Relaxed structures from a DFT study of interstitial Au in LiNbO3 (R3c)

They can include metastable forms and reference structures, such as a clean host or a free molecule. Learned potentials proposed many of the starting structures, and made any amorphous part.

A periodic cell (AuLi16Nb16O48, charge +5), relaxed in HSE06 with forces of up to 0.13 eV/Å left:
81
Lattice="-5.1376 -8.8986 0 -10.2753 0 0 -5.1376 -2.9662 -9.2559" pbc="T T T"
Li -10.274 -3 -9.168
Li -5.08 -2.98 -8.84
Nb -10.323 -5.978 -8.553
Nb -17.997 -10.399 -8.522
Nb -12.81 -10.448 -8.534
Nb -15.417 -5.971 -8.397
O -14.45 -10.687 -7.704
O -17.372 -8.875 -7.689
O -12.211 -8.902 -7.665
O -9.297 -7.294 -7.655
O -11.952 -6.216 -7.694
O -6.813 -6.144 -7.663
O -9.676 -4.469 -7.683
O -11.845 -2.821 -7.703
O -9.344 -10.655 -7.59
O -14.458 -7.327 -7.635
O -14.76 -4.462 -7.591
O -6.664 -2.84 -7.64
Li -15.446 -9.037 -7.165
Li -10.295 -8.957 -7.101
Li -12.791 -4.479 -7.014
Li -7.736 -4.423 -7.009
Nb -12.844 -7.502 -6.265
Nb -7.833 -7.401 -6.291
Nb -10.277 -3.042 -6.259
Nb -5.106 -2.965 -6.153
O -16.063 -10.363 -5.438
O -16.376 -7.609 -5.393
O -11.315 -4.323 -5.391
O -8.658 -3.244 -5.371
O -10.945 -10.363 -5.296
O -13.83 -8.796 -5.345
O -8.729 -8.762 -5.335
O -11.21 -7.673 -5.339
O -13.472 -5.962 -5.345
O -8.378 -5.941 -5.32
O -6.152 -4.313 -5.311
O -13.793 -3.199 -5.258
Li -10.3 -5.903 -4.71
Li -12.799 -1.553 -4.728
Li -7.774 -1.565 -4.735
Li -15.419 -5.94 -4.638
Nb -15.55 -8.84 -4.205
Nb -10.278 -8.901 -4.049
Nb -12.853 -4.621 -3.985
Nb -7.618 -4.446 -3.97
O -6.745 -9.189 -3.073
O -9.62 -7.396 -3.057
O -11.821 -5.826 -3.058
O -4.155 -1.358 -3.062
O -11.931 -9.113 -3.032
O -14.845 -7.525 -3.031
O -6.736 -5.775 -3.027
O -4.184 -4.769 -3.045
O -9.419 -4.561 -3.022
O -12.066 -3.004 -3.031
O -7.106 -2.938 -3.038
O -9.397 -1.432 -2.993
Li -12.925 -7.381 -2.386
Li -7.636 -7.449 -2.392
Li -5.166 -3.109 -2.362
Au -10.282 -3.001 -2.092
Li -15.445 -8.891 -1.688
Nb -10.222 -6.154 -1.667
Nb -2.781 -1.492 -1.714
Nb -7.591 -1.364 -1.703
Nb -5.139 -5.978 -1.602
O -10.921 -4.388 -0.829
O -8.781 -2.877 -0.823
O -3.597 -2.838 -0.754
O -11.132 -1.718 -0.843
O -13.599 -8.93 -0.731
O -8.327 -8.926 -0.727
O -6.098 -7.378 -0.749
O -11.279 -7.286 -0.714
O -13.784 -6.223 -0.737
O -8.638 -6.212 -0.732
O -5.768 -4.462 -0.734
O -6.112 -1.728 -0.703
Li -12.892 -4.497 -0.125
Li -7.694 -4.531 -0.116

A periodic cell (AuLi16Nb16O48, charge +4, net moment 1 μB), relaxed in HSE06 with forces of up to 0.33 eV/Å left:
81
Lattice="-5.1376 -8.8986 0 -10.2753 0 0 -5.1376 -2.9662 -9.2559" pbc="T T T"
Li -10.293 -2.987 -9.183
Li -5.132 -3 -8.844
Nb -10.309 -5.975 -8.552
Nb -18.008 -10.414 -8.534
Nb -12.823 -10.43 -8.528
Nb -15.419 -5.952 -8.439
O -14.463 -10.671 -7.688
O -17.365 -8.893 -7.701
O -12.211 -8.898 -7.666
O -14.443 -7.301 -7.671
O -9.302 -7.304 -7.67
O -11.943 -6.206 -7.69
O -6.806 -6.178 -7.691
O -9.667 -4.47 -7.678
O -11.85 -2.829 -7.704
O -9.351 -10.66 -7.606
O -14.762 -4.46 -7.592
O -6.688 -2.826 -7.63
Li -15.43 -8.997 -7.162
Li -10.302 -8.967 -7.057
Li -12.805 -4.476 -6.998
Li -7.72 -4.46 -6.99
Nb -12.826 -7.477 -6.26
Nb -7.819 -7.431 -6.312
Nb -10.278 -3.035 -6.25
Nb -5.118 -2.986 -6.153
O -16.076 -10.377 -5.418
O -13.841 -8.788 -5.369
O -16.372 -7.622 -5.407
O -13.477 -5.953 -5.35
O -8.345 -5.948 -5.379
O -11.307 -4.328 -5.386
O -8.663 -3.242 -5.355
O -10.946 -10.372 -5.304
O -8.732 -8.77 -5.346
O -11.215 -7.672 -5.342
O -6.149 -4.328 -5.339
O -13.793 -3.204 -5.271
Li -10.262 -5.915 -4.695
Li -12.803 -1.568 -4.661
Li -7.765 -1.553 -4.726
Li -5.15 -5.937 -4.649
Nb -15.525 -8.836 -4.199
Nb -10.259 -8.942 -4.015
Nb -12.85 -4.601 -3.972
Nb -7.639 -4.478 -3.955
O -11.834 -5.831 -3.058
O -9.337 -4.782 -3.103
O -12.112 -2.982 -3.057
O -4.133 -1.357 -3.055
O -6.736 -9.177 -3.047
O -11.935 -9.133 -3.044
O -14.83 -7.516 -3.031
O -9.628 -7.442 -3.035
O -6.69 -5.8 -3.048
O -4.182 -4.755 -3.038
O -7.11 -2.956 -3.032
O -9.383 -1.382 -3.021
Li -12.908 -7.394 -2.378
Li -7.647 -7.441 -2.396
Li -5.13 -3.079 -2.362
Au -10.289 -2.972 -2.165
Li -15.444 -8.895 -1.682
Nb -10.226 -6.136 -1.665
Nb -7.601 -1.388 -1.697
Nb -5.148 -5.969 -1.603
Nb -2.717 -1.462 -1.639
O -10.921 -4.38 -0.865
O -8.788 -2.854 -0.84
O -3.597 -2.828 -0.754
O -13.598 -8.929 -0.739
O -8.388 -8.89 -0.725
O -6.112 -7.365 -0.748
O -11.292 -7.289 -0.725
O -13.79 -6.22 -0.739
O -8.646 -6.195 -0.718
O -5.778 -4.456 -0.735
O -6.107 -1.723 -0.702
O -11.221 -1.587 -0.68
Li -12.871 -4.496 -0.135
Li -7.715 -4.508 -0.088

A periodic cell (AuLi16Nb16O48, charge +3), relaxed in HSE06 with forces of up to 0.20 eV/Å left:
81
Lattice="-5.1376 -8.8986 0 -10.2753 0 0 -5.1376 -2.9662 -9.2559" pbc="T T T"
Li -10.31 -2.975 -9.204
Li -5.169 -2.973 -8.823
Nb -18.015 -10.428 -8.551
Nb -10.291 -5.968 -8.561
Nb -12.844 -10.42 -8.53
Nb -15.425 -5.921 -8.48
O -14.481 -10.653 -7.674
O -17.358 -8.905 -7.713
O -12.224 -8.884 -7.677
O -14.441 -7.264 -7.694
O -9.308 -7.317 -7.682
O -11.931 -6.196 -7.693
O -6.797 -6.212 -7.713
O -9.657 -4.467 -7.677
O -11.852 -2.834 -7.71
O -9.351 -10.654 -7.613
O -14.762 -4.448 -7.593
O -6.713 -2.786 -7.594
Li -15.421 -8.96 -7.164
Li -10.319 -8.971 -7.03
Li -12.811 -4.476 -6.994
Li -7.704 -4.484 -6.995
Nb -12.813 -7.459 -6.26
Nb -7.81 -7.463 -6.332
Nb -10.277 -3.026 -6.245
Nb -5.123 -2.995 -6.149
O -16.087 -10.386 -5.4
O -13.853 -8.779 -5.384
O -11.219 -7.673 -5.352
O -16.372 -7.638 -5.408
O -8.317 -5.951 -5.446
O -13.476 -5.941 -5.354
O -6.13 -4.351 -5.358
O -11.296 -4.333 -5.39
O -10.954 -10.386 -5.304
O -8.732 -8.78 -5.345
O -13.784 -3.201 -5.277
O -8.666 -3.247 -5.344
Li -15.415 -5.94 -4.655
Li -10.244 -5.946 -4.721
Li -7.763 -1.551 -4.72
Li -12.811 -1.573 -4.607
Nb -15.505 -8.836 -4.186
Nb -10.235 -8.986 -3.976
Nb -12.838 -4.576 -3.965
Nb -7.652 -4.517 -3.96
O -9.244 -5.008 -3.175
O -11.952 -9.154 -3.055
O -11.83 -5.83 -3.069
O -6.631 -5.826 -3.069
O -12.127 -2.965 -3.072
O -6.723 -9.171 -3.01
O -14.811 -7.517 -3.031
O -9.65 -7.509 -2.989
O -4.166 -4.743 -3.029
O -7.129 -2.983 -3.019
O -9.382 -1.364 -3.045
O -4.132 -1.368 -3.043
Li -12.888 -7.402 -2.379
Li -7.664 -7.436 -2.396
Li -5.101 -3.06 -2.356
Au -10.287 -2.96 -2.219
Li -15.445 -8.908 -1.661
Nb -10.232 -6.109 -1.671
Nb -7.607 -1.41 -1.708
Nb -5.157 -5.963 -1.609
Nb -2.633 -1.429 -1.545
O -10.927 -4.367 -0.905
O -8.809 -2.835 -0.856
O -13.601 -8.937 -0.743
O -8.447 -8.841 -0.731
O -6.119 -7.353 -0.739
O -11.301 -7.288 -0.74
O -13.791 -6.221 -0.745
O -8.659 -6.166 -0.708
O -5.783 -4.452 -0.74
O -3.595 -2.819 -0.745
O -6.109 -1.723 -0.706
O -1.066 -1.461 -0.494
Li -12.86 -4.495 -0.15
Li -7.729 -4.483 -0.076

A periodic cell (AuLi16Nb16O48, charge +2, net moment 1 μB), relaxed in HSE06 with forces of up to 0.20 eV/Å left:
81
Lattice="-5.1376 -8.8986 0 -10.2753 0 0 -5.1376 -2.9662 -9.2559" pbc="T T T"
Li -10.297 -3.039 -8.856
Nb -17.988 -10.44 -8.558
Nb -15.427 -5.965 -8.578
Nb -10.292 -5.973 -8.568
Nb -12.855 -10.434 -8.549
O -9.351 -10.668 -7.707
O -17.355 -8.909 -7.691
O -12.222 -8.926 -7.674
O -14.437 -7.315 -7.689
O -9.274 -7.261 -7.682
O -11.944 -6.201 -7.73
O -6.769 -6.198 -7.677
O -14.795 -4.467 -7.683
O -6.735 -2.86 -7.679
O -14.493 -10.668 -7.62
O -9.678 -4.468 -7.621
O -11.857 -2.832 -7.635
Li -10.258 -8.947 -7.168
Li -15.456 -8.976 -6.97
Li -12.848 -4.498 -7.035
Li -7.735 -4.505 -6.979
Nb -12.952 -7.46 -6.332
Nb -7.687 -7.458 -6.278
Nb -5.167 -3.028 -6.271
Nb -10.266 -2.993 -6.194
O -10.939 -10.37 -5.407
O -13.859 -8.764 -5.364
O -8.731 -8.771 -5.411
O -16.364 -7.699 -5.351
O -11.229 -7.578 -5.428
O -13.496 -5.939 -5.422
O -8.327 -5.944 -5.358
O -6.161 -4.327 -5.371
O -13.814 -3.231 -5.37
O -16.082 -10.409 -5.329
O -11.297 -4.361 -5.326
O -8.665 -3.233 -5.317
Li -7.727 -10.383 -4.674
Li -15.419 -6.007 -4.678
Li -10.241 -5.93 -4.684
Li -7.724 -1.558 -4.639
Nb -10.383 -8.782 -4.198
Nb -12.767 -4.556 -4.013
Nb -15.412 -8.968 -3.909
Nb -7.727 -4.564 -3.932
O -4.268 -4.978 -3.158
O -11.863 -9.155 -3.061
O -9.71 -7.413 -3.067
O -9.366 -4.726 -3.05
O -7.056 -2.991 -3.062
O -9.251 -1.389 -3.054
O -6.785 -9.201 -3.028
O -14.798 -7.506 -2.99
O -11.878 -5.82 -3.03
O -6.756 -5.84 -3.011
O -12.346 -3.008 -3.032
Au -4.826 -3.027 -2.96
O -4.188 -1.107 -2.988
Li -7.741 -7.485 -2.384
Li -10.279 -3.024 -2.366
Li -12.886 -7.472 -2.339
Li -10.309 -8.934 -1.687
Nb -10.276 -5.965 -1.597
Nb -5.173 -6.025 -1.57
Nb -7.719 -1.532 -1.606
Nb -2.549 -1.491 -1.579
O -13.482 -8.913 -0.745
O -8.464 -8.91 -0.711
O -11.228 -7.368 -0.748
O -6.187 -7.351 -0.724
O -13.791 -6.217 -0.728
O -8.662 -6.193 -0.714
O -10.937 -4.452 -0.746
O -5.776 -4.521 -0.674
O -8.71 -2.85 -0.739
O -3.546 -2.817 -0.705
O -11.2 -1.716 -0.72
O -6.067 -1.618 -0.692
Li -12.873 -4.507 -0.05
Li -7.696 -4.495 -0.073
Li -10.26 -0.032 -0.029

A periodic cell (AuLi16Nb16O48, charge +1), relaxed in HSE06 with forces of up to 0.14 eV/Å left:
81
Lattice="-5.1376 -8.8986 0 -10.2753 0 0 -5.1376 -2.9662 -9.2559" pbc="T T T"
Li -10.281 -3.035 -8.849
Nb -17.976 -10.437 -8.567
Nb -12.857 -10.444 -8.556
Nb -15.42 -5.958 -8.579
Nb -10.276 -5.976 -8.566
O -9.342 -10.665 -7.714
O -17.344 -8.909 -7.698
O -12.226 -8.924 -7.69
O -14.429 -7.3 -7.684
O -9.276 -7.274 -7.669
O -11.927 -6.196 -7.719
O -6.763 -6.199 -7.668
O -14.789 -4.461 -7.682
O -6.714 -2.853 -7.683
O -14.483 -10.668 -7.63
O -9.677 -4.464 -7.617
O -11.843 -2.83 -7.641
Li -10.264 -8.954 -7.156
Li -15.433 -8.976 -6.958
Li -12.842 -4.492 -6.989
Li -7.728 -4.487 -6.984
Nb -12.932 -7.444 -6.31
Nb -7.676 -7.441 -6.272
Nb -5.142 -3.033 -6.258
Nb -10.279 -3.007 -6.183
O -10.934 -10.367 -5.435
O -13.845 -8.763 -5.365
O -8.709 -8.783 -5.425
O -16.352 -7.681 -5.351
O -11.212 -7.604 -5.418
O -8.347 -5.953 -5.359
O -13.466 -5.93 -5.418
O -6.153 -4.337 -5.379
O -13.746 -3.223 -5.438
O -16.065 -10.39 -5.341
O -11.294 -4.346 -5.317
O -8.654 -3.24 -5.336
Li -17.973 -10.359 -4.67
Li -15.392 -6.009 -4.679
Li -10.282 -5.936 -4.65
Li -7.733 -1.551 -4.643
Nb -10.333 -8.82 -4.179
Nb -15.408 -8.952 -3.898
Nb -12.807 -4.47 -3.948
Nb -7.723 -4.549 -3.93
O -4.2 -5.037 -3.155
O -11.832 -9.182 -3.051
O -9.703 -7.422 -3.063
O -9.369 -4.749 -3.051
O -7.212 -2.983 -3.051
O -6.756 -9.16 -3.02
O -14.773 -7.501 -2.98
O -11.863 -5.784 -3.029
O -6.734 -5.827 -3.012
Au -4.873 -3.054 -3.027
O -12.172 -2.968 -3.021
O -9.256 -1.362 -3.035
O -4.089 -1.099 -3.026
Li -12.861 -7.454 -2.357
Li -7.723 -7.486 -2.365
Li -10.239 -3.012 -2.372
Li -10.272 -8.949 -1.681
Nb -10.28 -5.96 -1.61
Nb -5.16 -6.011 -1.579
Nb -7.704 -1.531 -1.605
Nb -2.563 -1.543 -1.596
O -11.226 -7.373 -0.76
O -13.478 -8.908 -0.745
O -8.44 -8.919 -0.725
O -6.168 -7.333 -0.727
O -13.778 -6.204 -0.722
O -8.657 -6.197 -0.726
O -10.925 -4.456 -0.727
O -5.767 -4.512 -0.661
O -8.702 -2.844 -0.721
O -11.2 -1.714 -0.715
O -6.049 -1.619 -0.694
O -3.486 -2.819 -0.613
Li -12.854 -4.516 -0.009
Li -7.693 -4.504 -0.049
Li -10.265 -0.031 -0.035

A periodic cell (AuLi16Nb16O48, charge +3, net moment 2 μB), relaxed in HSE06 with forces of up to 0.18 eV/Å left:
81
Lattice="-5.1376 -8.8986 0 -10.2753 0 0 -5.1376 -2.9662 -9.2559" pbc="T T T"
Li -10.279 -2.994 -9.204
Li -5.139 -3.016 -8.857
Nb -10.29 -5.975 -8.554
Nb -18.005 -10.422 -8.537
Nb -12.833 -10.425 -8.543
Nb -15.417 -5.971 -8.478
O -14.467 -10.666 -7.693
O -17.367 -8.906 -7.692
O -12.201 -8.9 -7.681
O -14.429 -7.296 -7.671
O -9.291 -7.299 -7.67
O -11.927 -6.197 -7.689
O -6.801 -6.177 -7.699
O -9.655 -4.467 -7.671
O -11.86 -2.84 -7.695
O -9.357 -10.656 -7.619
O -14.791 -4.461 -7.619
O -6.7 -2.834 -7.645
Li -15.423 -8.978 -7.15
Li -10.289 -8.959 -7.026
Li -12.839 -4.477 -6.996
Li -7.711 -4.474 -6.992
Nb -12.823 -7.459 -6.273
Nb -7.792 -7.44 -6.286
Nb -10.283 -3.038 -6.252
Nb -5.146 -2.978 -6.169
O -16.079 -10.383 -5.41
O -13.841 -8.78 -5.406
O -16.357 -7.621 -5.414
O -13.488 -5.953 -5.367
O -8.35 -5.943 -5.373
O -11.303 -4.327 -5.371
O -10.95 -10.372 -5.309
O -8.721 -8.767 -5.35
O -11.212 -7.664 -5.344
O -6.164 -4.329 -5.338
O -13.809 -3.225 -5.318
O -8.672 -3.228 -5.344
Li -15.428 -5.947 -4.662
Li -10.265 -5.926 -4.667
Li -12.831 -1.571 -4.67
Li -7.768 -1.524 -4.677
Nb -15.486 -8.855 -4.186
Nb -10.283 -8.915 -3.972
Nb -12.872 -4.582 -3.968
Nb -7.645 -4.481 -3.957
O -6.714 -9.175 -3.053
O -9.362 -4.752 -3.098
O -4.219 -4.761 -3.056
O -12.251 -2.974 -3.094
O -9.29 -1.275 -3.071
O -11.91 -9.135 -3.02
O -14.84 -7.48 -3.045
O -9.636 -7.42 -3.04
O -11.852 -5.818 -3.038
O -6.722 -5.8 -3.037
O -7.104 -2.963 -3.025
O -4.141 -1.34 -3.044
Li -12.901 -7.423 -2.376
Li -7.675 -7.445 -2.388
Li -5.131 -3.062 -2.368
Au -10.276 -2.998 -2.243
Li -15.425 -8.9 -1.692
Nb -2.7 -1.483 -1.656
Nb -10.265 -6.092 -1.619
Nb -5.144 -5.966 -1.61
Nb -7.626 -1.444 -1.645
O -6.101 -7.37 -0.753
O -10.926 -4.467 -0.754
O -8.705 -2.84 -0.752
O -11.181 -1.64 -0.764
O -13.595 -8.924 -0.738
O -8.366 -8.9 -0.736
O -11.289 -7.324 -0.727
O -13.79 -6.213 -0.74
O -8.647 -6.203 -0.728
O -5.775 -4.453 -0.736
O -3.579 -2.833 -0.744
O -6.074 -1.707 -0.71
Li -12.859 -4.502 -0.088
Li -7.708 -4.502 -0.08

A periodic cell (AuLi16Nb16O48, charge +5), relaxed in DD-RSH-CAM with forces of up to 0.27 eV/Å left:
81
Lattice="-5.1376 -8.8986 0 -10.2753 0 0 -5.1376 -2.9662 -9.2559" pbc="T T T"
Li -10.277 -2.999 -9.164
Li -5.073 -2.972 -8.83
Nb -10.324 -5.978 -8.555
Nb -17.994 -10.395 -8.525
Nb -12.813 -10.447 -8.538
Nb -15.418 -5.975 -8.384
O -14.439 -10.701 -7.706
O -17.393 -8.884 -7.682
O -12.234 -8.907 -7.663
O -11.933 -6.235 -7.688
O -6.798 -6.158 -7.653
O -9.7 -4.47 -7.685
O -11.838 -2.8 -7.705
O -9.331 -10.671 -7.593
O -14.453 -7.307 -7.625
O -9.286 -7.272 -7.649
O -14.78 -4.463 -7.593
O -6.656 -2.817 -7.643
Li -15.449 -9.041 -7.172
Li -10.297 -8.958 -7.116
Li -12.785 -4.48 -7.021
Li -7.736 -4.414 -7.016
Nb -12.845 -7.503 -6.263
Nb -7.835 -7.398 -6.289
Nb -10.277 -3.042 -6.263
Nb -5.106 -2.967 -6.154
O -16.042 -10.37 -5.43
O -16.392 -7.633 -5.379
O -11.318 -4.303 -5.389
O -8.67 -3.256 -5.373
O -10.919 -10.367 -5.291
O -13.836 -8.778 -5.339
O -8.739 -8.739 -5.329
O -11.225 -7.694 -5.333
O -13.445 -5.963 -5.342
O -8.364 -5.944 -5.32
O -6.162 -4.288 -5.305
O -13.804 -3.213 -5.258
Li -7.772 -1.564 -4.756
Li -10.301 -5.9 -4.723
Li -12.8 -1.559 -4.744
Li -5.145 -5.933 -4.644
Nb -15.553 -8.845 -4.204
Nb -10.28 -8.903 -4.051
Nb -12.846 -4.618 -3.984
Nb -7.623 -4.44 -3.97
O -6.735 -9.199 -3.069
O -9.644 -7.399 -3.053
O -11.814 -5.812 -3.061
O -4.141 -1.336 -3.059
O -11.917 -9.134 -3.025
O -14.863 -7.537 -3.026
O -6.731 -5.748 -3.028
O -4.164 -4.787 -3.047
O -9.415 -4.548 -3.006
O -12.06 -3.013 -3.016
O -7.12 -2.938 -3.042
O -9.407 -1.439 -2.972
Li -12.928 -7.381 -2.394
Li -7.632 -7.439 -2.4
Li -5.165 -3.116 -2.365
Au -10.283 -3 -2.086
Li -15.449 -8.891 -1.685
Nb -10.225 -6.151 -1.669
Nb -2.776 -1.493 -1.716
Nb -7.598 -1.368 -1.705
Nb -5.136 -5.979 -1.605
O -11.128 -1.741 -0.852
O -6.103 -7.359 -0.754
O -10.908 -4.376 -0.834
O -8.802 -2.875 -0.829
O -3.603 -2.817 -0.759
O -13.582 -8.936 -0.738
O -8.3 -8.935 -0.728
O -11.284 -7.258 -0.715
O -13.798 -6.236 -0.736
O -8.655 -6.225 -0.737
O -5.746 -4.47 -0.732
O -6.138 -1.752 -0.701
Li -12.9 -4.495 -0.133
Li -7.689 -4.543 -0.122

A periodic cell (AuLi16Nb16O48, charge +4, net moment 1 μB), relaxed in DD-RSH-CAM with forces of up to 0.14 eV/Å left:
81
Lattice="-5.1376 -8.8986 0 -10.2753 0 0 -5.1376 -2.9662 -9.2559" pbc="T T T"
Li -10.295 -2.983 -9.186
Li -5.123 -2.995 -8.836
Nb -10.314 -5.973 -8.556
Nb -18.005 -10.412 -8.536
Nb -12.823 -10.432 -8.528
Nb -15.416 -5.961 -8.437
O -14.449 -10.685 -7.689
O -17.387 -8.896 -7.694
O -12.232 -8.902 -7.663
O -14.437 -7.287 -7.66
O -9.291 -7.281 -7.669
O -11.928 -6.227 -7.684
O -6.787 -6.193 -7.685
O -9.69 -4.472 -7.68
O -11.84 -2.809 -7.708
O -9.337 -10.677 -7.611
O -14.781 -4.466 -7.594
O -6.676 -2.809 -7.636
Li -15.433 -9.003 -7.17
Li -10.301 -8.968 -7.072
Li -12.8 -4.475 -7.004
Li -7.719 -4.455 -6.993
Nb -12.829 -7.478 -6.252
Nb -7.82 -7.429 -6.308
Nb -10.276 -3.034 -6.254
Nb -5.115 -2.989 -6.152
O -16.052 -10.38 -5.412
O -13.849 -8.771 -5.357
O -16.384 -7.649 -5.393
O -8.325 -5.95 -5.381
O -11.31 -4.306 -5.386
O -8.675 -3.256 -5.36
O -10.921 -10.375 -5.302
O -8.746 -8.746 -5.342
O -11.228 -7.692 -5.337
O -13.452 -5.953 -5.344
O -6.155 -4.305 -5.334
O -13.802 -3.22 -5.269
Li -10.257 -5.909 -4.7
Li -5.151 -5.929 -4.653
Li -12.801 -1.574 -4.676
Li -7.765 -1.558 -4.739
Nb -15.529 -8.843 -4.191
Nb -10.267 -8.938 -4.016
Nb -12.839 -4.594 -3.969
Nb -7.652 -4.479 -3.949
O -11.826 -5.813 -3.061
O -9.319 -4.804 -3.099
O -4.128 -1.34 -3.058
O -11.926 -9.157 -3.04
O -6.728 -9.184 -3.045
O -14.848 -7.527 -3.027
O -9.655 -7.451 -3.024
O -6.676 -5.776 -3.048
O -4.16 -4.768 -3.036
O -12.105 -2.983 -3.045
O -7.134 -2.96 -3.034
O -9.401 -1.381 -3.002
Li -12.909 -7.391 -2.386
Li -7.642 -7.432 -2.406
Li -5.135 -3.088 -2.369
Au -10.293 -2.96 -2.139
Li -15.447 -8.888 -1.679
Nb -10.225 -6.128 -1.673
Nb -2.734 -1.461 -1.664
Nb -7.61 -1.395 -1.704
Nb -5.144 -5.97 -1.607
O -10.906 -4.373 -0.867
O -6.118 -7.347 -0.751
O -8.805 -2.838 -0.838
O -3.604 -2.805 -0.758
O -13.577 -8.933 -0.748
O -8.364 -8.9 -0.725
O -11.296 -7.257 -0.726
O -13.802 -6.234 -0.738
O -8.66 -6.211 -0.721
O -5.755 -4.463 -0.732
O -6.134 -1.744 -0.703
O -11.229 -1.59 -0.678
Li -12.875 -4.494 -0.145
Li -7.712 -4.516 -0.095

A periodic cell (AuLi16Nb16O48, charge +3), relaxed in DD-RSH-CAM with forces of up to 0.10 eV/Å left:
81
Lattice="-5.1376 -8.8986 0 -10.2753 0 0 -5.1376 -2.9662 -9.2559" pbc="T T T"
Li -10.312 -2.972 -9.207
Li -5.176 -2.979 -8.821
Nb -18.014 -10.426 -8.554
Nb -10.295 -5.966 -8.564
Nb -12.846 -10.419 -8.526
Nb -15.427 -5.926 -8.478
O -14.47 -10.664 -7.672
O -17.383 -8.91 -7.707
O -12.246 -8.886 -7.673
O -9.298 -7.294 -7.678
O -14.437 -7.245 -7.691
O -11.917 -6.215 -7.688
O -6.782 -6.228 -7.71
O -9.681 -4.469 -7.678
O -11.845 -2.815 -7.713
O -9.342 -10.673 -7.62
O -14.782 -4.452 -7.596
O -6.704 -2.769 -7.599
Li -15.425 -8.962 -7.172
Li -10.321 -8.971 -7.042
Li -12.808 -4.476 -7.001
Li -7.705 -4.482 -7.001
Nb -12.815 -7.458 -6.253
Nb -7.809 -7.46 -6.329
Nb -10.276 -3.025 -6.249
Nb -5.118 -2.995 -6.152
O -16.064 -10.392 -5.391
O -13.863 -8.758 -5.373
O -16.386 -7.665 -5.395
O -8.296 -5.952 -5.446
O -11.301 -4.311 -5.39
O -6.138 -4.328 -5.354
O -10.929 -10.389 -5.302
O -8.745 -8.755 -5.342
O -11.235 -7.691 -5.348
O -13.452 -5.94 -5.349
O -8.678 -3.261 -5.347
O -13.796 -3.215 -5.275
Li -15.416 -5.933 -4.661
Li -10.24 -5.94 -4.722
Li -7.761 -1.553 -4.732
Li -12.807 -1.581 -4.61
Nb -15.509 -8.843 -4.18
Nb -10.236 -8.988 -3.973
Nb -12.83 -4.569 -3.96
Nb -7.655 -4.519 -3.959
O -9.232 -5.015 -3.17
O -11.94 -9.181 -3.05
O -11.822 -5.814 -3.07
O -6.619 -5.802 -3.07
O -12.118 -2.97 -3.065
O -6.714 -9.179 -3.005
O -14.829 -7.528 -3.027
O -9.675 -7.51 -2.984
O -4.144 -4.756 -3.026
O -7.153 -2.99 -3.023
O -9.393 -1.363 -3.032
O -4.12 -1.349 -3.045
Li -12.889 -7.401 -2.389
Li -7.662 -7.428 -2.404
Li -5.094 -3.063 -2.36
Au -10.284 -2.956 -2.208
Li -15.444 -8.902 -1.661
Nb -10.231 -6.109 -1.677
Nb -7.614 -1.417 -1.712
Nb -5.153 -5.965 -1.612
Nb -2.635 -1.423 -1.544
O -10.907 -4.365 -0.915
O -8.823 -2.822 -0.858
O -13.581 -8.941 -0.752
O -8.432 -8.843 -0.725
O -11.306 -7.262 -0.74
O -6.126 -7.335 -0.742
O -13.803 -6.236 -0.744
O -8.674 -6.18 -0.708
O -5.76 -4.46 -0.737
O -3.602 -2.796 -0.744
O -6.134 -1.744 -0.706
O -1.07 -1.476 -0.505
Li -12.862 -4.494 -0.161
Li -7.728 -4.491 -0.078

A periodic cell (AuLi16Nb16O48, charge +2, net moment 1 μB), relaxed in DD-RSH-CAM with forces of up to 0.11 eV/Å left:
81
Lattice="-5.1376 -8.8986 0 -10.2753 0 0 -5.1376 -2.9662 -9.2559" pbc="T T T"
Li -10.299 -3.041 -8.844
Nb -17.988 -10.439 -8.558
Nb -12.857 -10.436 -8.551
Nb -15.431 -5.964 -8.582
Nb -10.288 -5.974 -8.563
O -9.339 -10.679 -7.706
O -17.379 -8.914 -7.689
O -12.248 -8.93 -7.672
O -14.427 -7.292 -7.689
O -9.267 -7.245 -7.678
O -11.925 -6.219 -7.725
O -6.753 -6.218 -7.676
O -14.817 -4.469 -7.685
O -6.729 -2.839 -7.685
O -14.486 -10.688 -7.622
O -9.699 -4.468 -7.622
O -11.848 -2.816 -7.637
Li -10.26 -8.944 -7.177
Li -15.459 -8.976 -6.98
Li -12.847 -4.5 -7.049
Li -7.736 -4.505 -6.983
Nb -12.956 -7.461 -6.333
Nb -7.687 -7.459 -6.273
Nb -5.165 -3.029 -6.274
Nb -10.263 -2.992 -6.197
O -10.91 -10.375 -5.398
O -13.869 -8.747 -5.366
O -8.737 -8.749 -5.4
O -11.243 -7.607 -5.42
O -13.477 -5.944 -5.417
O -8.309 -5.943 -5.359
O -6.171 -4.306 -5.372
O -13.832 -3.251 -5.374
O -16.06 -10.411 -5.329
O -16.379 -7.718 -5.35
O -11.308 -4.335 -5.318
O -8.679 -3.25 -5.316
Li -17.998 -10.384 -4.684
Li -15.416 -6.001 -4.675
Li -10.239 -5.928 -4.695
Li -7.723 -1.563 -4.64
Nb -10.383 -8.79 -4.183
Nb -12.77 -4.567 -4.014
Nb -15.411 -8.968 -3.907
Nb -7.723 -4.564 -3.933
O -11.853 -9.165 -3.052
O -9.726 -7.418 -3.06
O -4.255 -4.985 -3.15
O -9.349 -4.744 -3.051
O -7.074 -2.992 -3.068
O -9.241 -1.366 -3.054
O -6.77 -9.225 -3.03
O -14.823 -7.505 -2.992
O -11.867 -5.802 -3.03
O -6.747 -5.82 -3.013
O -12.398 -3.013 -3.035
Au -4.843 -3.025 -2.953
O -4.19 -1.099 -2.978
Li -7.731 -7.482 -2.395
Li -10.263 -3.026 -2.365
Li -12.892 -7.47 -2.338
Li -10.309 -8.934 -1.678
Nb -10.27 -5.972 -1.598
Nb -5.167 -6.019 -1.577
Nb -7.716 -1.526 -1.607
Nb -2.556 -1.489 -1.582
O -13.468 -8.915 -0.745
O -8.442 -8.91 -0.716
O -11.234 -7.351 -0.748
O -6.192 -7.325 -0.722
O -13.8 -6.234 -0.729
O -8.671 -6.208 -0.712
O -10.908 -4.456 -0.746
O -5.755 -4.522 -0.671
O -8.709 -2.827 -0.735
O -3.553 -2.796 -0.697
O -11.217 -1.738 -0.724
O -6.078 -1.628 -0.693
Li -12.869 -4.506 -0.054
Li -7.69 -4.493 -0.077
Li -10.263 -0.03 -0.04
